Calculated properties

At the HSE06 level, Li substituting for Hg (site 1 of 2) in Hg2ZnTe3 [P3m1] (1 in 8) shows a calculated widest gap near the Fermi level of 0.788 eV and a calculated gap between filled and empty levels of 0.000 eV. At the HLE16 level, a neutral O vacancy defect (site 3 of 6) in RbAuI<sub>4</sub>O<sub>12</sub> [P1] (36-atom cell) (remark: doubtful) shows a calculated widest gap near the Fermi level of 1.600 eV. Measurements on undoped RbAuI4O12 (C2) find a band gap of 2.5 eV. According to HISS, a 2D form of PbI<sub>2</sub> (lead(II) iodide) has a calculated widest gap near the Fermi level of 3.441 eV and a calculated gap between filled and empty levels of 3.441 eV. At the PBEsol level, Ti substituting for Ga in chalcopyrite AgGaSe2 [I-42d] (1 in 8) shows a calculated widest gap near the Fermi level of 0.502 eV and a calculated gap between filled and empty levels of 0.000 eV. As measured, undoped AgGaSe2 (I-42d) has a band gap of 1.8 eV (powder, optical band gap). According to HSE06, a neutral Hg-on-Si antisite in Li<sub>2</sub>HgSiSe<sub>4</sub> [I-42m] (32-atom cell) has a calculated widest gap near the Fermi level of 1.694 eV and a calculated gap between filled and empty levels of 0.000 eV. According to DD-RSH-CAM, a P dopant on an O site in LaOH [F-43m] (1 in 8) has a calculated widest gap near the Fermi level of 2.394 eV, a net spin moment of the cell of 1 μB and a largest spin moment on one atom of 0.332 μB. According to DD-r²SCANH, a Ti dopant on a Bi site (6-fold site) in ordered BiSeCl<sub>0.5</sub>I<sub>0.5</sub> [P3m1] (1 in 8) (remark: doubtful) has a calculated widest gap near the Fermi level of 1.676 eV. According to PBEsol+D3(BJ), a S dopant on an O site (site 5 of 5) in Li<sub>4</sub>TeO<sub>5</sub> [P-1] (1 in 20) has a calculated widest gap near the Fermi level of 2.415 eV and a calculated gap between filled and empty levels of 2.415 eV. According to HSE06+D3(BJ), a neutral Zr-on-Br antisite in ordered ZrBr<sub>1.5</sub>Cl<sub>1.5</sub> [P-62m] (24-atom cell) has a calculated widest gap near the Fermi level of 0.371 eV and a calculated gap between filled and empty levels of 0.000 eV. According to HSE06, a S dopant on an O site (next to 1 P) in Y<sub>2</sub>VPO<sub>8</sub> [I-4m2] (1 in 24) has a calculated widest gap near the Fermi level of 3.785 eV and a calculated gap between filled and empty levels of 3.785 eV. According to HSE06, an Ag dopant on a Cu site in FrCu<sub>3</sub>S<sub>2</sub> [P-3m1] (1 in 18) has a calculated widest gap near the Fermi level of 2.904 eV and a calculated gap between filled and empty levels of 2.904 eV. At the PBEsol+D3 level, CsHF [C2/m] shows a calculated widest gap near the Fermi level of 5.821 eV and a calculated gap between filled and empty levels of 5.821 eV. At the HSE06 level, Cs<sub>2</sub>SiH<sub>6</sub> [Fm-3m] shows a calculated widest gap near the Fermi level of 3.417 eV and a calculated gap between filled and empty levels of 3.417 eV. According to r²SCAN+D3(BJ), a Li dopant on a Cd site in ordered Mg<sub>0.5</sub>Cd<sub>0.25</sub>Hg<sub>0.25</sub>Se [P3m1] (1 in 4) (remark: doubtful: the moment doesn't fit the electron count, so bands are partly filled on this k-mesh) has a calculated widest gap near the Fermi level of 1.145 eV and a calculated gap between filled and empty levels of 0.000 eV. According to HSE06, a Ni dopant on a Co site in NbCoSi [F-43m] (1 in 16) has a calculated widest gap near the Fermi level of 1.519 eV and a calculated gap between filled and empty levels of 0.000 eV. At the HSE06 level, a Ga dopant on a B site (site 2 of 3) in AlB<sub>5</sub>N<sub>6</sub> [C2] (1 in 20) (remark: doubtful: the cell isn't fully relaxed) shows a calculated widest gap near the Fermi level of 4.807 eV and a calculated gap between filled and empty levels of 4.807 eV. According to PBEsol, Mn substituting for Ta in M-type LuTaO4 [C2/c] (1 in 4) has a calculated widest gap near the Fermi level of 0.718 eV and a calculated gap between filled and empty levels of 0.718 eV. At the HSE06 level, As substituting for Te (site 3 of 7) in Cd5Hg2Te7 [Cm] (1 in 21) shows a calculated widest gap near the Fermi level of 0.768 eV and a calculated gap between filled and empty levels of 0.000 eV. At the PBEsol level, a Lu dopant on a Sn site in rutile tin dioxide (1 in 8) (remark: doubtful: the moment doesn't fit the electron count, so bands are partly filled on this k-mesh) shows a calculated widest gap near the Fermi level of 1.276 eV and a calculated gap between filled and empty levels of 0.000 eV. As measured, undoped SnO2 (rutile, P42/mnm) has a band gap of 3.62 eV (298 K). At the HSE06 level, phenacite-type germanium nitride shows a calculated widest gap near the Fermi level of 3.703 eV and a calculated gap between filled and empty levels of 3.703 eV. According to HSE06, a Sn dopant on a Ta site in double perovskite strontium aluminum tantalate [Fm-3m] (1 in 4) (remark: doubtful: the moment doesn't fit the electron count, so bands are partly filled on this k-mesh) has a calculated widest gap near the Fermi level of 4.941 eV, a calculated gap between filled and empty levels of 0.000 eV, a net spin moment of the cell of 0.500 μB and a largest spin moment on one atom of 0.066 μB. According to PBEsol, a neutral Cs-on-Rb antisite (site 1 of 3) in ordered Cs<sub>0.5</sub>Rb<sub>1.5</sub>CdSn [Pm] (32-atom cell) has a calculated widest gap near the Fermi level of 0.215 eV and a calculated gap between filled and empty levels of 0.215 eV. According to HSE06, GeSi5N8 [I-4] has a calculated widest gap near the Fermi level of 5.253 eV and a calculated gap between filled and empty levels of 5.253 eV. At the DSH level, a neutral N-on-Zn antisite (4-fold site) in ordered ZnGe<sub>0.5</sub>Si<sub>0.5</sub>N<sub>2</sub> [Pm] (32-atom cell) shows a calculated widest gap near the Fermi level of 2.848 eV, a calculated gap between filled and empty levels of 2.848 eV, a net spin moment of the cell of 1 μB and a largest spin moment on one atom of 0.435 μB.